Computed values

Calculations on SrAs₃ [C2/m, no. 12] with DFT (r2SCAN) yield a mean distance from the Sr site to its 10 nearest neighbours of 3.363 Å.

Calculations on Au2AlBSe4 [I-4] with rVV10+U yield a volume of 22.6 Å³ per atom.

With DFT (PBEsol), we obtain for CuAu-ordered AgInSe2 [P-4m2] (remark: without LO-TO splitting) a highest zone-center phonon of 204 cm⁻¹. Experiment gives AgInSe2 (I-42d) a highest zone-centre phonon of 219 cm⁻¹ (single crystal, polarised far-infrared reflectivity at room temperature).

With mBJ, we obtain for hexagonal CrSi₂ a calculated smallest direct gap of 0.719 eV. When it is measured, the smallest direct gap is 0.67 eV (optical absorption).

Calculations on TiNbMoAl₅ [P4/mmm, no. 123] with PET-OMat-S (machine-learned potential) (remark: without LO-TO splitting) yield a highest zone-center phonon of 331 cm⁻¹.

Calculations on Rb₂CaSnO₄ [P2/m, no. 10] with DFT (r2SCAN) yield a mean distance from Rb to its 6 nearest neighbours of 2.871 Å.

Calculations on MgHgTe2 [P-4m2] (-0.5% biaxial strain in the (001) plane) with B3LYP+SOC yield a lowest optical phonon at the zone centre (negative if imaginary) of 36.33 cm⁻¹.

Calculations on Ba₂SeH₂ [I4/mmm, no. 139] with RPA@r²SCAN yield a formation energy of -1.29 eV per atom.

With PET-OMAD-S (machine-learned potential), we obtain for CsZnInBr₆ [P312, no. 149] a volume of 36.2 Å³ per atom.

With DFT (r2SCAN), we obtain for FeNiSi₈ [Cmmm, no. 65] (remark: without LO-TO splitting) a highest zone-center phonon of 470 cm⁻¹.

Calculations on Cd₂Mg₃STe₄ [R3m, no. 160] with DFT (r2SCAN) yield a lowest optical phonon at the zone centre (negative if imaginary) of 23.87 cm⁻¹.

Calculations on VRu₂Si [Fm3̄m, no. 225] (under an applied pressure of 7.5 GPa) with DFT (PBEsol) (remark: not the ground state) yield a lowest optical phonon at the zone centre (negative if imaginary) of 251.1 cm⁻¹.

With DFT (r2SCAN), we obtain for MgTaIr₂ [Fm3̄m, no. 225] a volume of 15.5 Å³ per atom.

With SevenNet-0+D3(BJ) (machine-learned potential), we obtain for HfZr3Cl8 [R3m] (remark: without LO-TO splitting) a highest zone-center phonon of 274 cm⁻¹.

With hybrid DFT (HSE06), we obtain for TlAlPAs [R3m] a calculated band gap of 0.83 eV.

With DFT-LDA, we obtain for CdGe₃I₈ [R3̄m, no. 166] an elastic constant C33 of 25.64 GPa, an elastic constant C44 of 6.18 GPa, a highest zone-centre vibration of the computed cell of 181.3 cm⁻¹ and a Poisson's ratio (Hill average) of 0.281.